Calculated properties

Compound  Space group  Case  Method  Computed bandgap energy [eV]  measured
ordered Sn0.125Ge0.125Si0.75O2  C2  -  HSE06@PBE  5.9  -
ordered YIn0.5Ga0.5O3  P-6m2  biaxially strained by -2% in the (0001) plane  GGA-PBEsol  2.2  -
MgO2  R-3m  -  GW (G0W0 from PBE)  5.3  MgO2 (Pa-3): optical gap = 4.41 eV (nanostructure, UV-Vis absorption)
Ag3Bi2Ni3  Pm  -  revPBE  0.0  -
β-Ge3N4  P6_3/m  biaxially strained by +1% in the (0001) plane  HSE06@PBE  3.4  -
AgCoCuSn  Pmm2  [010], [100] shear strain component = +1.5%  GGA-PBE  0.0  -
PbZnSTe  R3m  -  r2SCAN meta-GGA  1.1  -
La2NiO6Sn  P2_1/c  biaxially strained by +1.5% in the (001) plane  GGA-PBE  1.2  -
ordered In0.25Ga0.75Se0.25S0.75  P3m1  uniaxial [0001] strain of -1%  r2SCAN0  2.9  -
ordered AlP0.5As0.5  R3m  -  HSE06@PBE  2.1  -
Hg2I6Pb  R3m  -  r2SCAN+D3(BJ)  1.3  -
O8Si2TaY  I-4m2  [001], [110] shear strain component = +3%  GGA-PBEsol  3.4  -
Cl3K2Na  P-3m1  biaxially strained by +1.5% in the (0001) plane  HSE06@PBE  6.3  -
GeMgNP  P3m1  uniaxial [11-20] strain of +2%  HSE06@PBE  1.9  -
CuPt-type In0.5Ga0.5P  -  +2% biaxial (0001) strain at constant perpendicular cell length  LDA (VWN)  0.2  unstrained In0.5Ga0.5P (CuPt-ordered, R3m): band gap = 1.85 eV (298 K, ordered alloy, smallest gap observed)
F2Pb  Fm-3m  [110], [001] shear strain component = +3%  GW (G0W0 from PBE)  6.2  unstrained F2Pb (CaF2 type, Fm-3m): band gap = 5.0 eV (approximate)